Simulation summary

Within r2SCAN, Ta2VIr3Ge3 [Imm2] is found to have a volume of 17.3 Å³/atom. Experimentally, ZnLa2BaS5 (I4/mcm) has a volume of 24.20 Å³/atom (diffraction). ZnLa2BaS5 [I4/mcm, tetragonal] was studied in r2SCAN, where its volume equals 24.4 Å³/atom. Within r2SCAN, Ir2Os2BaB4 [P-4, tetragonal] is found to have a volume of 13.3 Å³/atom. Within r2SCAN, Tl2BiInS4 [C2/m] is found to have a volume of 25.9 Å³/atom.